DFT results

We ran DFT (PBE) on a (11-20)-oriented surface of trigonal Al2GaSb3 in P3m1 (8.8 Å film) and found that its calculated energy gap is 0.75 eV.
We ran DFT (r2SCAN) on a (11-20)-oriented surface of rhombohedral In2CS in R3m (11.5 Å film) and found that its calculated energy gap is 0.53 eV.
We ran hybrid DFT (HSE06) on a (010)-oriented surface of monoclinic Sc2Sb2SeTe5 in Cm (4.0 Å film) and found that its calculated energy gap is 1.60 eV.
When hexagonal tungstic oxide in P6/mmm is calculated with HSEsol, the calculated energy gap is 1.61 eV. In experiments on WO3 (P6/mmm), the band gap is 2.81 eV (nanostructure, UV-vis diffuse reflectance).
When a (001) slab of TiO2 (titania) (about 9 Å thick) is calculated with DFT (PBE), the calculated energy gap is 2.51 eV.
When the (11-20) surface of Al5P2As3 in R3m (7.9 Å film) is calculated with hybrid DFT (HSE06), the calculated energy gap is 1.94 eV.
We ran r2SCAN+D3(BJ) on hexagonal GaTe in P63/mmc and found that its calculated energy gap is 0.27 eV. Measurements on GaTe (P63/mmc) find a smallest direct gap of 1.45 eV (film, optical transmission).
We ran DFT (PBEsol) on a (110)-oriented surface of cubic SnCdRh2 in Fm-3m (6.8 Å film) and found that its calculated energy gap is 0.00 eV.
When a (11-20)-oriented surface of trigonal AlIn2P2As in P3m1 (6.1 Å film) is calculated with HSEsol, the calculated energy gap is 1.09 eV.
When a two-dimensional crystal of monoclinic BiSc2SbSe4Te2 in Cm (1 layer) is calculated with hybrid DFT (HSE06), the calculated energy gap is 1.85 eV.
We ran HSE06@PBE on a (110)-oriented surface of calcium acetylide-I (13.5 Å film) and found that its calculated energy gap is 2.76 eV.
When a (010) slab of ZrWSi2 (about 10 Å thick (on the ordered crystal's own axes), with Hf for the outermost Zr) is calculated with DFT (PBE), the calculated energy gap is 0.00 eV.
When triclinic InAlGa6P6As2 in P1 is calculated with HSE06@PBE, the calculated energy gap is 2.07 eV.
We ran hybrid DFT (HSE06) on a (11-20)-oriented surface of trigonal SnGe2S3 in P3m1 (3.8 Å film) and found that its calculated energy gap is 1.68 eV.
We ran hybrid DFT (HSE06) on SrTiO3 in R3m and found that its calculated energy gap is 3.58 eV. Experiment gives SrTiO3 (perovskite, Pm-3m) a band gap of 3.1 eV (indirect).
When a (010)-oriented surface of monoclinic Zn3S2Se in Cc (5.7 Å film) is calculated with PBE+D3, the calculated energy gap is 2.26 eV.
When the (10-10) surface of HfNbC2 in R-3m (5.5 Å film) is calculated with DFT (PBEsol), the calculated energy gap is 0.00 eV.
When a (001)-oriented surface of cubic Pd (palladium) in Fd-3m (4.8 Å film) is calculated with DFT (PBEsol), the calculated energy gap is 0.00 eV. Experiment gives bulk Pd (Fm-3m) a band gap of 0 eV (a metal, no gap).
We ran DFT (LDA) on monoclinic BiSb3S3Te3 in Cm and found that its calculated energy gap is 0.37 eV.
We ran HSE06@PBE on the (010) surface of Al2Ga2P2AsSb in Cm (4.0 Å film) and found that its calculated energy gap is 2.40 eV.
We ran HSE06@PBE on a (11-20)-oriented surface of rhombohedral GaInS3 in R3c (12.7 Å film) and found that its calculated energy gap is 2.41 eV. In the lab, bulk GaInS3 (P61) shows a band gap of 2.73 eV (imaging spectroscopic ellipsometry).
We ran GW (G0W0@PBE) on rock-salt strontium monoselenide and found that its calculated energy gap is 3.39 eV. When it is measured, the band gap is 3.81 eV (NaCl type, single crystal, 2 K, indirect, X conduction band to Γ valence band).
When monoclinic LuTaO4 (lutetium orthotantalate) in P2/c is calculated with DFT (PBEsol), the calculated energy gap is 4.29 eV.
We ran DFT (PBEsol) on Li2Ag4ZnGa in P4/mmm and found that its calculated energy gap is 0.00 eV.